First-principles data

TlMgF3 [Pm-3m]; the RPA on the volume (on r²SCAN's orbitals); RPA equilibrium volume 13.64 Å3/atom
cubic Cu2O [Pn-3m, No. 224]; the RPA on the volume (on r²SCAN's orbitals); RPA equilibrium volume 13.25 Å3/atom; vs experimental value: volume 12.96 Å³/atom (diffraction)
hexagonal KLaO2 [P63/mmc, No. 194]; the RPA on the volume (on r²SCAN's orbitals); RPA equilibrium volume 18.62 Å3/atom; vs experimental value: KLaO2 (R-3m): volume 18.49 Å³/atom (diffraction)